First-principles data

1. CH8N4O4Te [P-1], (100) in-plane biaxial strain of -1%: r2SCAN+rVV10 atomic volume 9.0 Å³/atom
2. CoSn4 [P4/nbm]: HSE (remark: doubtful) electronic DOS in a window of about ±0.2 eV centered on the Fermi energy 0.241 states/eV per atom
3. Sc5RhZn4 [P4/mmm]: MS2 (remark: doubtful: it includes the strain energy of another functional's geometry) formation enthalpy -0.50 eV per atom
4. MnFe4Ni3 [C2]: PET-OMat-S (machine-learned potential) formation enthalpy 0.03 eV per atom
5. CrWRh10 [Cm]: HSE calculated band gap Eg 0.00 eV
6. HgMg5Se4Te2 [P3m1]: r²SCAN orientationally averaged effective hole mass (harmonic average) 0.451 mₑ
7. Ag3NO4 [P-43m]: r²SCAN D_calc 6.413 g/cm3, mean nearest-neighbour (NN) spacing 1.742 angstrom, a-axis length 4.703 angstrom, average distance from the N site to its 4 nearest neighbors 1.386 angstrom
8. RaSb2O6 [P-31m], ε_biax = +3% in the (0001) plane, all other strains zero: GGA-PBEsol energy relative to the unstrained structure 24.35 meV/atom, ⟨σ∥⟩ (tension positive) 7.783 GPa
9. HfPdNiGa [F-43m]: WC electronic DOS in a window of about ±0.2 eV centered on the Fermi energy 0.639 states/eV per atom, Fermi velocity averaged over the Fermi surface 4.017 10⁵ m/s
10. CsNaMnH6 [F-43m]: TASK net spin moment 0.33 μB/atom
11. CCl2F2 [Fdd2], under 1 GPa pressure: HSE06+D3 a-axis length 10.12 angstrom, lattice parameter b 14.76 angstrom, unit cell dimension c 4.951 angstrom, D_calc 2.171 g/cm3, mean nearest-neighbour (NN) spacing 1.500 angstrom, shortest bond length from Cl to its first coordination sphere 1.736 angstrom; vs experiment: CCl2F2 (Fdd2): a = 10.168, b = 14.964, c = 5.1 Å (1.5 K, powder neutron diffraction, on the paper's own axes)
12. C20H17ClN2O4 [P1], under 8 GPa pressure: PBEsol0 calculated smallest direct gap 4.629 eV
13. Nb2Pt2Se5Te3 [P3m1]: HSE electronic DOS in a window of about ±0.4 eV centered on the Fermi energy 0.333 states/eV per atom
14. Nb2C [Pnnm]: r²SCAN electronic DOS in a window of about ±0.2 eV centered on the Fermi energy 0.389 states/eV per atom
15. CaAl2S4 [I422]: HSE calculated band gap Eg 4.67 eV; vs experiment: CaAl2S4 (Fddd): optical gap 4.83 eV (at 13 K, by optical absorption, on a single crystal)
16. Sc3IrZn2 [I4/mmm], I4/mmm order with 67% unlike pairs: GGA-PBEsol atomic volume 17.3 Å³/atom
17. HfRuBr6 [P-31m], lattice fixed to that of HfRuI6: rev-vdW-DF2 c11 0.74 GPa, c12 -1.28 GPa, c13 -2.02 GPa, c33 42.21 GPa, c44 1.77 GPa
18. LiY2Cu2 [P4/mbm]: HSE (remark: doubtful) electronic DOS in a window of about ±0.2 eV centered on the Fermi energy 0.745 states/eV per atom
19. Sc3Ni2Al [P4/mmm]: PET-OMat-S (machine-learned potential) c44 56.25 GPa, VRH Poisson's ratio 0.290, vL (polycrystal) 5.833 km s⁻¹, isotropic aggregate VS 3.171 km s⁻¹, Debye temperature derived from elastic moduli 408.8 K
20. KGaBiH [P3m1]: PET-OMat-S (machine-learned potential) G_VRH 12.89 GPa, E_VRH 31.93 GPa, c11 54.23 GPa, c12 16.76 GPa, c13 8.90 GPa, c33 23.63 GPa
21. C12H14Cl2P2O8 [P-1]: HSE06+D3(BJ) calculated band gap Eg 4.18 eV
22. FeRhPd2 [P4/mmm]: GGA-PBEsol electronic DOS in a window of about ±0.2 eV centered on the Fermi energy 0.906 states/eV per atom, Fermi velocity averaged over the Fermi surface 3.378 10⁵ m/s, spin polarization ratio near the Fermi energy -6.94 %, G_VRH 95.55 GPa, E_VRH 250.2 GPa, c11 300.4 GPa
23. InGaSe2 [Fd-3m]: rSCAN calculated band gap Eg 0.00 eV
24. CrNi6Sb [P4/mmm]: GGA-PBEsol atomic volume 11.6 Å³/atom
25. A15 V3Si [Pm-3n]: WC calculated band gap Eg 0.00 eV; vs experiment: band gap 0 eV (a metal, no gap)
26. Se [Cmme], at 6 GPa: HSE06+D3(BJ) electronic DOS in a window of about ±0.4 eV centered on the Fermi energy 0.433 states/eV per atom
27. Zn2Si2P3Sb [C2]: GGA-PBEsol formation enthalpy -0.19 eV per atom
28. NaRhSe2 [R-3m]: DFT-LDA calculated smallest direct gap 0.638 eV
29. Ti2MnF9 [P-3m1]: WC net spin moment 0.50 μB/atom
30. UCo3 [R-3m], +1.5% biaxial strain in the (0001) plane: CHGNet 0.3.0 (machine-learned potential) energy relative to the unstrained structure 3.685 meV/atom, ⟨σ∥⟩ (tension positive) 2.926 GPa
31. CrFe2Ni9 [P4/mmm]: GGA-PBEsol compression modulus 227 GPa
32. TiVMo2O6 [R3], uniaxially strained by +2% along [0001]: GGA-PBEsol (remark: doubtful) spin polarization ratio near the Fermi energy -35.86 %, energy relative to the unstrained structure 3.179 meV/atom, uniaxial tensile stress (negative in compression) 5.070 GPa